triclinic TiRu₃O₆ [P1̄] / r2SCAN+U / atomic volume 10.8 A^3/atom
orthorhombic CsClO₄ (cesium perchlorate) [Pnma] / DFT-r2SCAN / atomic volume 19.4 A^3/atom; vs experimental value: CsClO4 (F-43m): volume 21.01 Å³/atom (diffraction)
cubic hafnium(IV) nitride / DFT-r2SCAN / atomic volume 10.8 A^3/atom; vs experimental value: volume 10.75 Å³/atom (diffraction)
monoclinic W₃Ru₃Cd [Cm] / DFT-r2SCAN / atomic volume 15.5 A^3/atom
monoclinic Al₅BiP₄ [Cm] / r2SCAN+rVV10 / atomic volume 21.4 A^3/atom
trigonal InTiN₂ [P3] / DFT-r2SCAN / atomic volume 12.8 A^3/atom
tetragonal SrInO₂(NO₂) [P4bm] / DFT-r2SCAN / atomic volume 14.6 A^3/atom
VPt2Al3 [P-3m1] / DFT-r2SCAN / atomic volume 15.4 A^3/atom
orthorhombic CsRb₅Te₃ [Pnma] / HSEsol / atomic volume 46.9 A^3/atom
monoclinic YCoO₃ (yttrium cobaltite) [Cc] / DFT-r2SCAN / atomic volume 12.3 A^3/atom
hexagonal HfNiAs₂ [P6̄m2] / r2SCAN+rVV10 / atomic volume 16.7 A^3/atom
Nb5Mn3 [Im-3m] / DFT-r2SCAN / atomic volume 15.1 A^3/atom
cubic HfPt₆In [Fm3̄m] / DFT-r2SCAN / atomic volume 16.1 A^3/atom
La2NbAg [P-1] / DFT-r2SCAN / atomic volume 28.2 A^3/atom
CaMnGe [P4/nmm] / DFT-r2SCAN / atomic volume 21.4 A^3/atom; vs experimental value: volume 21.53 Å³/atom (diffraction)
tetragonal HfTi₃Fe₂Pd₃Sn₄ [P4₂mc] / DFT-r2SCAN / atomic volume 18.6 A^3/atom